Calculated properties

| Compound | Space group | Case | measured | Functional | Remark | Computed E_gap [eV] |
|---|---|---|---|---|---|---|
| trigonal ordered Hg0.5Zn0.5Se | P3m1, No. 156 | (10-10) plane strained biaxially by +0.8% | - | DFT-PBEsol | - | 0.0 |
| ilmenite-type MnSnO3 | R-3, No. 148 | (0001) plane strained biaxially by -1.5% | - | DFT-PBE | doubtful: the gap is so narrow that the bands may be crossed or inverted | 0.1 |
| rhombohedral Cd2AsI | R3m, No. 160 | - | - | DFT (r2SCAN) | - | 0.2 |
| orthorhombic SrPdGa3 | Cmcm, No. 63 | +3% [100] uniaxial strain | - | WC | - | 0.0 |
| orthorhombic In2TlGaTe4 | I222, No. 23 | (100) plane strained biaxially by -2.4% | - | DFT (LDA) | - | 0.0 |
| rock-salt TiN | - | -3.6% [111] uniaxial strain | unstrained TiN (rock-salt (B1), Fm-3m): band gap 0 eV (a metal, no gap) | TPSS | - | 0.0 |
| tetragonal InBSb2 | P-4m2, No. 115 | (100) plane strained biaxially by +3% | - | PBE+D4 | - | 0.0 |
| trigonal Ga3SbB2N6 | P3m1, No. 156 | - | - | SCAN | - | 0.0 |
| Se | P3121 | +1.2% biaxial strain in the (0001) plane | unstrained Se (hexagonal, P3121): band gap 1.74 eV (300 K) | DFT-PBE | - | 0.5 |
| InGaZnO4 | R3m | +2% biaxial strain in the (0001) plane | unstrained InGaZnO4 (phase not stated): band gap 3.4 eV | DFT-PBEsol | - | 1.1 |
| hexagonal Co2AgPd | P-6m2, No. 187 | +0.8% [1-100] uniaxial strain | - | DFT-PBE | - | 0.0 |
| EuCd2Sb2 | P-3m1 | at 6 GPa | EuCd2Sb2 (P-3m1) at ambient pressure: band gap 0.52 eV (4 K, infrared transmission edge) | PBEsol+U | - | 0.0 |
| trigonal KZnLaH6 | P3m1, No. 156 | - | - | DFT-PBE | - | 1.6 |
| rhombohedral InAlO3 | R-3c, No. 167 | - | - | DFT-PBE | - | 2.2 |
| orthorhombic W3Ge2Si4 | Fmm2, No. 42 | (010) plane strained biaxially by -1.6% | - | DFT-PBE | - | 0.0 |
| hexagonal WS2 | P63/mmc, No. 194 | - | band gap 1.4 eV (indirect, bulk) | GW (G0W0@PBE) | - | 1.4 |
| TiPN3 | Amm2 | - | - | DFT (LDA) | - | 0.4 |
| MoReS4 | Cm | +2.4% uniaxial strain along [010] | - | LDA (VWN) | - | 0.0 |
| rhombohedral ordered In1.5Al0.5O3 | R3, No. 146 | -2.4% [0001] uniaxial strain | - | HSE06@PBE | - | 3.1 |
| rhombohedral ZrTi2Nb2N5 | R3m, No. 160 | [0001], [1-100] shear strain component = +4.5% | - | DFT-PBE | - | 0.0 |
| cubic ordered Hf0.75Ti0.25O2 | Pm-3m, No. 221 | - | - | DFT (r2SCAN) | - | 2.0 |
| orthorhombic MgCoSn2H6 | Amm2, No. 38 | - | - | DFT (r2SCAN) | - | 0.0 |
| Cs2SnI6 | Fm-3m | +1% biaxial strain in the (110) plane | - | PBE+D3 | - | 0.3 |
| trigonal MoSeTe | P3m1, No. 156 | (0001) plane strained biaxially by -1.5% | - | PBE+D3(BJ) | - | 0.2 |
| tetragonal Ca2ZnN2 | I4/mmm, No. 139 | (001) plane strained biaxially by +1.6% | Ca2ZnN2 (I4/mmm): optical gap 1.6 eV (roughly, an indirect gap, at 300 K, by diffuse reflectance, on a polycrystal) | DFT-PBE | - | 0.9 |
| orthorhombic Mg4S2SeTe | Cmmm, No. 65 | - | - | DFT-PBE | - | 0.8 |
| α-TeO2 | - | (001) plane strained biaxially by +0.8% | unstrained TeO2 (α, P41212): optical gap 3.75 eV | HSE06@PBE | - | 3.8 |
| orthorhombic ordered Zr0.5Ti0.5Si | Pmmm, No. 47 | - | - | WC | - | 0.0 |
| tetragonal TaAl2 | I41/amd, No. 141 | at a pressure of 4 GPa | - | DFT-PBE | - | 0.0 |
| orthorhombic CaSrTi2O6 | Pmm2, No. 25 | ε_biax = -1.5% in the (001) plane, all other strains zero | - | DFT-PBE | - | 2.1 |
| monoclinic Al4N3F3 | C2, No. 5 | ε_biax = +2% in the (001) plane, all other strains zero | - | HSE06@PBE | - | 4.0 |
| monoclinic MgHg3Sn2Se8 | C2, No. 5 | cell parameters taken from MgHg3Ge2Se8 | - | DFT-PBE | - | 0.4 |